Simulation summary

Within PET-OMat-S (machine-learned potential), GaAlNSb (space group R3m) is found to have a V/N of 18.4 Å³/atom. Experimentally, Bi (R-3m) has a volume of 35.39 Å³/atom (diffraction). Bi (space group C2/m) was studied in GGA-PBEsol, where its V/N equals 32.3 Å³/atom. In the lab, AuGa2 (Fm-3m) shows a volume of 18.57 Å³/atom (diffraction). Within r²SCAN, trigonal AuGa2 (space group P-3m1) is found to have a V/N of 17.9 Å³/atom. Within Tersoff (force field), orthorhombic ordered Ge0.25Si0.75 (space group Pmn21) ((001) in-plane biaxial strain of +0.75%) is found to have a V/N of 20.8 Å³/atom. monoclinic InGaAl2Sb4 (space group Cm) was studied in PET-MAD-S 1.6 (machine-learned potential), where its V/N equals 30.7 Å³/atom. Within GGA-PBE, monoclinic Ge2Sb2Te5 (GST225) (space group Cm) is found to have a V/N of 32.2 Å³/atom. orthorhombic Pt3Cd3In2 (space group Pmm2) (uniaxially strained by -1.5% along [010]) was studied in MACE-MPA-0 (machine-learned potential), where its V/N equals 18.8 Å³/atom. trigonal LaYO3 (lanthanum yttriate) (space group P3m1) (P = 20 GPa) was studied in GGA-PBE, where its V/N equals 13.4 Å³/atom. Experiment gives Au (Fm-3m) a volume of 16.96 Å³/atom (diffraction). Au (space group Fm-3m) was studied in EAM (force field), where its V/N equals 17.0 Å³/atom. Within r²SCAN, stannite Cu2CdGeSe4 (space group I-42m) (-3.6% biaxial strain in the (001) plane) is found to have a V/N of 22.5 Å³/atom. La2FeAlO6 (space group Fm-3m) was studied in r2SCAN+rVV10, where its V/N equals 11.3 Å³/atom. orthorhombic Ba4SrZr5O15 (space group Cmmm) ((001) in-plane biaxial strain of +1.5%) was studied in GGA-PBE, where its V/N equals 15.3 Å³/atom. Within MACE-MPA-0+D3(BJ) (machine-learned potential), orthorhombic BaPbTi2O6 (space group Pmm2) is found to have a V/N of 13.0 Å³/atom. orthorhombic InGaAlP3 (space group Imm2) ((001) in-plane biaxial strain of -2%) was studied in PBE+D3(BJ), where its V/N equals 21.5 Å³/atom. orthorhombic Li2CoC2O6 (space group Fdd2) was studied in PBE+U, where its V/N equals 11.4 Å³/atom. In experiments on InSb (F-43m), the volume is 33.85 Å³/atom (diffraction). Within MACE-MPA-0 (machine-learned potential), InSb (indium monoantimonide) is found to have a V/N of 36.1 Å³/atom. Within PET-OMat-S (machine-learned potential), cubic Li2InPb (space group Fm-3m) is found to have a V/N of 21.0 Å³/atom. Within GFN1-xTB (tight binding), rhombohedral Ag2I3 (space group R-3c) (P = 4 GPa) is found to have a V/N of 29.6 Å³/atom. Within DFT-LDA, monoclinic Ti2HfMoC4 (space group C2/m) (uniaxially strained by -2.4% along [010]) is found to have a V/N of 10.2 Å³/atom. Within GGA-PBEsol, orthorhombic HfNbTi2Si4 (space group Pmmm) ((100) in-plane biaxial strain of +0.8%) is found to have a V/N of 15.3 Å³/atom. In experiments on unstrained PbZrO3 (Amm2), the volume is 14.36 Å³/atom (diffraction). Within GGA-PBEsol, orthorhombic PbZrO3 (lead(II) zirconate) (space group Amm2) (uniaxially strained by +0.75% along [010]) is found to have a V/N of 14.5 Å³/atom. Experimentally, MgO (Fm-3m) has a volume of 9.35 Å³/atom (300 K, diffraction). Within DFT-LDA, SOD-magnesium monoxide is found to have a V/N of 14.1 Å³/atom. Within PBE+D3(BJ), monoclinic Bi2Sb2As3Br3 (space group Cm) is found to have a V/N of 28.2 Å³/atom. Within GGA-PBE, tetragonal ZrNbN2 (space group P4/mmm) ((001) in-plane biaxial strain of +0.5%) is found to have a V/N of 11.5 Å³/atom. Within GGA-PBEsol, Li3AsO4 (space group Pmn21) (-1.2% uniaxial strain along [001]) is found to have a V/N of 10.5 Å³/atom. As measured, LaPd3 (Pm-3m) has a volume of 18.89 Å³/atom (diffraction). Within GGA-PBEsol, AuCu3-type LaPd3 is found to have a V/N of 17.9 Å³/atom. orthorhombic ordered WGe0.5Si1.5 (space group Imma) (P = 3 GPa) was studied in PET-OMat-S (machine-learned potential), where its V/N equals 13.9 Å³/atom. In the lab, CdS (F-43m) shows a volume of 24.81 Å³/atom (diffraction). hawleyite (cadmium monosulfide) was studied in GGA-PBEsol, where its V/N equals 24.8 Å³/atom. Within EAM (force field), orthorhombic Fe6Co5Ni (space group Pmmm) is found to have a V/N of 11.4 Å³/atom. Within GGA-PBE, RuNiAl3 (space group I4mm) (at 7.5 GPa) is found to have a V/N of 12.8 Å³/atom. When YTe (Fm-3m) is measured, the volume is 28.57 Å³/atom (diffraction). rock salt yttrium monotelluride (space group Fm-3m) was studied in PET-MAD-S 1.6 (machine-learned potential), where its V/N equals 29.1 Å³/atom. Within optB88-vdW, rhombohedral ordered Nb0.5Ta0.5C (space group R-3m) is found to have a V/N of 11.2 Å³/atom.